DFT results

hybrid DFT (HSE06) predicts that the orthorhombic Sc2S2Te (010) surface [Immm] (5.1 Å thick) has a calculated band gap of 2.64 eV.

DFT (r2SCAN) predicts that V_Co× in orthorhombic TiWCoPt [Pmmm] (supercell size: 32 atoms) has a density of states within about 0.4 eV of the Fermi level of 0.848 states/eV per atom.

hybrid DFT (HSE06) gives trigonal Ni2H [P-3m1] a density of states within about 0.2 eV of the Fermi level of 0.356 states/eV per atom, a spin polarisation near the Fermi level of -57.02 % and a largest spin moment on one atom of 0.804 μB.

hybrid DFT (HSE06) gives Y_Ta in baddeleyite-type TaNO (1 out of 8) a calculated widest gap near the Fermi level of 2.667 eV and a calculated gap between filled and empty levels of 2.667 eV. In the lab, undoped TaNO (P21/c) shows a band gap of 2.37 eV (powder, optical).

DFT-PBEsol predicts that Ta_Np in cubic NpAl2 [Fd-3m] (1 out of 8) has a substitution energy of 0.07 eV.

DFT (r2SCAN) gives V_Mg× (site 1 of 3) in monoclinic Mg3Cd3S5Se [Pm] (supercell size: 24 atoms, reference: pure elements) a defect formation energy of 6.02 eV.

HSE12s gives rhombohedral CoPt3 [R-3m] a density of states within about 0.2 eV of the Fermi level of 0.447 states/eV per atom, a spin polarisation near the Fermi level of -0.27 % and a largest spin moment on one atom of 2.489 μB. When CoPt3 (L1_2 ordered, Pm-3m) is measured, the ordered moment is 1.64 μB (for Co, bulk, chemically ordered, polarized neutron scattering).

DFT (r2SCAN) predicts that a neutral As-on-In antisite (next to 1 As and 3 P) in In2GaP2As [Cm] (36-atom cell, from the pure elements) has a defect formation energy of 2.30 eV.

SevenNet-0+D3(BJ) (machine-learned potential) gives monoclinic CdSbO2F [P2_1/m] a volume of 15.7 Å³ per atom.

r2SCAN+rVV10 predicts that Se_Ag× (site 2 of 3) in monoclinic Ag5SnSe6 [C2/m] (supercell size: 36 atoms) has a density of states within about 0.4 eV of the Fermi level of 0.374 states/eV per atom.

DFT (r2SCAN) predicts that the orthorhombic Hf2N (001) surface [Pnnm] (6.4 Å thick) has a density of states within about 0.2 eV of the Fermi level of 0.753 states/eV per atom.

vdW-DF2 gives the hexagonal ZrRhGa (10-10) surface [P-62m] (12.5 Å thick) a density of states within about 0.2 eV of the Fermi level of 0.659 states/eV per atom.

DFT (r2SCAN) gives the (100) surface of AuSn [Pnma] (8.7 Å film) a mean distance to the nearest neighbour of 2.768 Å, a distance between the film's outermost nuclei of 6.849 Å and a shortest distance between two atoms of 2.764 Å.

vdW-DF-cx predicts that Co_Al in gamma-TiAl (1 out of 16) has a density of states within about 0.4 eV of the Fermi level of 0.912 states/eV per atom, a spin polarisation near the Fermi level of 0.55 %, a net spin moment of the cell of 0.489 μB and a largest spin moment on one atom of 0.368 μB.

r2SCAN+D3(BJ) gives a nanosheet of monoclinic HfTiS4 [C2/m] (1-layer) a cleavage energy of 0.37 J/m².

evGW@r2SCAN gives S substituting for O (site 3 of 3) in NaPb2O6I [P21/c] (1 in 24) a calculated widest gap near the Fermi level of 4.774 eV and a calculated gap between filled and empty levels of 4.774 eV.

hybrid DFT (HSE06) gives V_N× in hexagonal Hf3SnN2 [P6_3/mmc] (supercell size: 36 atoms) a density of states within about 0.4 eV of the Fermi level of 0.251 states/eV per atom.

DFT (r2SCAN) gives monoclinic Hf2Zr2Zn2In5 [Pm] an energy of formation of -0.33 eV per atom.

DFT (r2SCAN) predicts that the orthorhombic CaPtZn3 (110) surface [Cmcm] (5.1 Å thick) has a mean distance to the nearest neighbour of 2.535 Å, a distance between the film's outermost nuclei of 3.099 Å and a shortest distance between two atoms of 2.446 Å.

DFT (r2SCAN) gives orthorhombic Y3Sc2In2N7 [Imm2] a calculated widest gap near the Fermi level of 1.137 eV and a calculated gap between filled and empty levels of 1.137 eV.

DFT (LDA) predicts that W substituting for Sr in SrCa2YPt [P2/m] (1 in 6) has a density of states within about 0.4 eV of the Fermi level of 0.941 states/eV per atom.

DFT-PBEsol gives Sn substituting for In (site 4 of 4) in In4AlAsSb4 [P1] (1 in 12) (remark: doubtful) a substitution energy of 0.57 eV.

DFT-PBEsol gives the tetragonal Ta5W3 (110) surface [P4/mmm] (4.6 Å thick) a work function of 4.68 eV.

DFT (r2SCAN) predicts that the trigonal Hf2CoCuGe2 (11-20) surface [P3m1] (6.1 Å thick) has a surface energy of 2.05 J/m².